Calculated properties

With PBE+D3(BJ), we obtain for substitutional P on the Se site (P_Se) (next to 2 Mo and 1 W) in WMoSe4 (space group Pmma, orthorhombic) (1 of 16 replaced) a unit-cell parameter a of 12.54 Å, a b-axis length of 3.283 Å, a c-axis length of 5.690 Å, an average distance from the dopant site to its 3 nearest neighbors of 2.406 Å and an atomic volume change ΔΩ/Ω0 of -1.475 %.

Calculations on substitutional Au on the Zn site (Au_Zn) in Cu2ZnSiSe4 (space group I-4, tetragonal) (1 of 4 replaced) with r2SCAN yield a unit-cell parameter a of 5.550 Å, a c-axis length of 11.06 Å, an average distance from the dopant site to its 4 nearest neighbors of 2.554 Å and an atomic volume change ΔΩ/Ω0 of 0.808 %.

Calculations on Ca3AsCl3 (space group Pm-3m, cubic) with r2SCAN yield a unit-cell parameter a of 5.751 Å. Measurements on it find a = 5.76 Å.

With PBE, we obtain for δ1-MoN a unit-cell parameter a of 2.873 Å, a c-axis length of 2.852 Å, a volumetric mass density of 8.960 g cm⁻³, an average nearest-neighbour interatomic distance of 2.187 Å and a shortest interatomic distance of 2.187 Å. Measurements on MoN (P-6m2) find a = 2.86, c = 2.804 Å (WC type). Measurements on MoN (hexagonal) find a density of 9.18 g/cm³ (theoretical density).

With PBE, we obtain for NaLiNb2O6 (space group R3, rhombohedral) a unit-cell parameter a of 5.326 Å and a c-axis length of 15.12 Å.

With r2SCAN, we obtain for substitutional Cl on the C site (Cl_C) (site 3 of 3) in Hf6C5 (space group C2/m, monoclinic) (x_Cl = 6.67%) a unit-cell parameter a of 5.743 Å, a b-axis length of 9.895 Å, a c-axis length of 5.720 Å, an average distance from the dopant site to its 6 nearest neighbors of 2.498 Å and an atomic volume change ΔΩ/Ω0 of 1.926 %.

Calculations on RuPdSi4 (space group R-3m, rhombohedral) with PBEsol yield a unit-cell parameter a of 4.005 Å, a c-axis length of 19.76 Å, a volumetric mass density of 5.804 g cm⁻³, an average nearest-neighbour interatomic distance of 2.431 Å and a shortest interatomic distance of 2.411 Å.

Calculations on Si substituting for In in InGa3Se4 (space group P3m1) (1 in 4) with r²SCAN+D3(BJ) yield a unit-cell parameter a of 3.811 Å and an average distance from the dopant site to its 4 nearest neighbors of 2.377 Å.

Calculations on Sb4STe5 (space group P-1, triclinic) with PBE+D3(BJ) yield a unit-cell parameter a of 4.195 Å, a b-axis length of 7.229 Å, a c-axis length of 10.21 Å, a volumetric mass density of 6.388 g cm⁻³, an average nearest-neighbour interatomic distance of 2.968 Å and a mean interatomic distance between sulfur and its 6 nearest neighbouring atoms of 2.960 Å.

Calculations on substitutional P on the S site (P_S) (next to 3 Mo) in MoCrS2Se2 (space group P3m1, trigonal) (x_P = 25%) with rev-vdW-DF2 yield a unit-cell parameter a of 3.195 Å, a c-axis length of 12.23 Å, an average distance from the dopant site to its 3 nearest neighbors of 2.405 Å and an atomic volume change ΔΩ/Ω0 of -2.575 %.

With PBEsol, we obtain for a (001) film of ScS (with a thickness of about 8 Å) a unit-cell parameter a of 3.637 Å, an average nearest-neighbour interatomic distance of 2.492 Å and a thickness between the outermost atoms of 5.495 Å.

With PBE, we obtain for PtCu2 (space group P-3m1, trigonal) a unit-cell parameter a of 2.699 Å, a c-axis length of 6.393 Å, a volumetric mass density of 13.27 g cm⁻³, an average nearest-neighbour interatomic distance of 2.587 Å and a shortest interatomic distance of 2.533 Å.

Calculations on alpha-quartz GeO2 (space group P3221, trigonal) with PBE yield a unit-cell parameter a of 5.088 Å, a c-axis length of 5.766 Å, a volumetric mass density of 4.031 g cm⁻³, an average nearest-neighbour interatomic distance of 1.766 Å and a mean interatomic distance between germanium and its 4 nearest neighbouring atoms of 1.768 Å. In the lab, it shows a = 4.987, c = 5.652 Å (α-quartz type, 299 K) and a density of 4.228 g/cm³ (α-quartz type, 298 K).

Calculations on substitutional B on the C site (B_C) in NbMoCSi (space group P3m1, trigonal) (x_B = 25%) with r2SCAN yield a unit-cell parameter a of 3.010 Å, a c-axis length of 6.806 Å, an average distance from the dopant site to its 6 nearest neighbors of 2.271 Å and an atomic volume change ΔΩ/Ω0 of 1.059 %.

Calculations on AuInSn (space group R-3m, rhombohedral) with PBEsol yield a unit-cell parameter a of 4.669 Å, a c-axis length of 22.88 Å, a volumetric mass density of 9.930 g cm⁻³, an average nearest-neighbour interatomic distance of 2.831 Å and a shortest interatomic distance of 2.822 Å.

Calculations on substitutional Na on the Hf site (Na_Hf) in HfZrTi2N4 (space group P2/m, monoclinic) (1 of 4 replaced) with PBE yield a unit-cell parameter a of 5.395 Å, a b-axis length of 3.128 Å, a c-axis length of 5.412 Å, an average distance from the dopant site to its 6 nearest neighbors of 2.304 Å and an atomic volume change ΔΩ/Ω0 of -0.298 %.

Calculations on NaNCO (space group R3m, rhombohedral) with r2SCAN yield a unit-cell parameter a of 3.580 Å and a c-axis length of 15.06 Å. In the lab, it shows a = 3.576, c = 15.1 Å.

With LDA, we obtain for Y substituting for Zr in monoclinic ZrO2 (space group P21/c) (1 in 8) a unit-cell parameter a of 5.182 Å, a b-axis length of 5.185 Å, a c-axis length of 5.281 Å, an average distance from the dopant site to its 7 nearest neighbors of 2.247 Å and an atomic volume change ΔΩ/Ω0 of 2.491 %.

Calculations on Zr5CuPb3 (space group P63/mcm, hexagonal) with PBE yield a unit-cell parameter a of 8.784 Å and a c-axis length of 5.956 Å.

Calculations on substitutional Ir on the Ru site (Ir_Ru) in rutile-type RuO2 (1 of 8 replaced) with PBEsol yield a unit-cell parameter a of 4.467 Å, a c-axis length of 3.105 Å, an average distance from the dopant site to its 6 nearest neighbors of 1.979 Å and an atomic volume change ΔΩ/Ω0 of 0.381 %.

With PBEsol, we obtain for Bi2O2S (space group I4/mmm, tetragonal) a unit-cell parameter a of 3.823 Å, a c-axis length of 11.92 Å, a volumetric mass density of 9.186 g cm⁻³, an average nearest-neighbour interatomic distance of 2.482 Å and a shortest interatomic distance of 2.304 Å.

Calculations on Si4CGe3 (space group Amm2) with PBEsol yield a unit-cell parameter a of 3.714 Å, a b-axis length of 7.473 Å and a c-axis length of 10.53 Å.

Calculations on Ge3Si2C (space group Imm2, orthorhombic) with LDA yield a unit-cell parameter a of 3.647 Å, a b-axis length of 10.91 Å, a c-axis length of 5.159 Å, a volumetric mass density of 4.628 g cm⁻³, an average nearest-neighbour interatomic distance of 2.069 Å and a shortest interatomic distance of 1.874 Å.

With PBE, we obtain for substitutional S on the Sb site (S_Sb) (site 2 of 4) in In3GaSb4 (space group Cm, monoclinic) (x_S = 25%) a unit-cell parameter a of 14.81 Å, a b-axis length of 4.678 Å, a c-axis length of 7.843 Å, an average distance from the dopant site to its 4 nearest neighbors of 2.653 Å and an atomic volume change ΔΩ/Ω0 of -4.228 %.

Calculations on Ca substituting for Ba in cubic BaZrO3 (space group Pm-3m) (1 in 7) with LDA yield a unit-cell parameter a of 4.152 Å and an atomic volume change ΔΩ/Ω0 of -0.666 %.

With PBEsol, we obtain for FeCo3 (space group P-6m2, hexagonal) a unit-cell parameter a of 2.453 Å, a c-axis length of 8.066 Å, a volumetric mass density of 9.193 g cm⁻³, an average nearest-neighbour interatomic distance of 2.438 Å and a shortest interatomic distance of 2.434 Å.

Calculations on substitutional S on the I site (S_I) in a sheet of MgBrI (1 of 12 replaced) with PBEsol yield a unit-cell parameter a of 3.929 Å, a thickness between the outermost atoms of 3.361 Å, an average distance from the dopant site to its 3 nearest neighbors of 2.432 Å and a change in the in-plane area per atom of -2.713 %.

With PBEsol, we obtain for gupeiite (Fe3Si) a unit-cell parameter a of 5.556 Å, a volumetric mass density of 7.575 g cm⁻³, an average nearest-neighbour interatomic distance of 2.406 Å and a shortest interatomic distance of 2.406 Å. Measurements on Fe3Si (Fm-3m) find a = 5.653 Å and a density of 7.25 g/cm³ (D0_3, from lattice parameters).

Calculations on Sb substituting for Si (site 2 of 3) in 6H-SiC (space group P63mc) (1 in 24) with PBE yield a unit-cell parameter a of 3.116 Å, a c-axis length of 15.27 Å, an average distance from the dopant site to its 4 nearest neighbors of 2.074 Å and an atomic volume change ΔΩ/Ω0 of 1.932 %.

With PBEsol, we obtain for substitutional P on the N site (P_N) (next to 4 Ga) in Ga2AlN3 (space group I-4m2, tetragonal) (1 of 15 replaced) a unit-cell parameter a of 3.201 Å, a c-axis length of 13.49 Å, an average distance from the dopant site to its 4 nearest neighbors of 2.218 Å and an atomic volume change ΔΩ/Ω0 of 4.109 %.

With rev-vdW-DF2, we obtain for substitutional Bi on the Se site (Bi_Se) in WMoSeTe3 (space group P3m1, trigonal) (1 of 4 replaced) a unit-cell parameter a of 3.501 Å, a c-axis length of 13.82 Å, an average distance from the dopant site to its 3 nearest neighbors of 2.847 Å and an atomic volume change ΔΩ/Ω0 of 1.470 %.

With PBE, we obtain for NaAsH6 (space group R-3m, rhombohedral) a unit-cell parameter a of 6.549 Å, a c-axis length of 6.161 Å, a volumetric mass density of 2.263 g cm⁻³, an average nearest-neighbour interatomic distance of 1.742 Å and a mean interatomic distance between arsenic and its 6 nearest neighbouring atoms of 1.641 Å.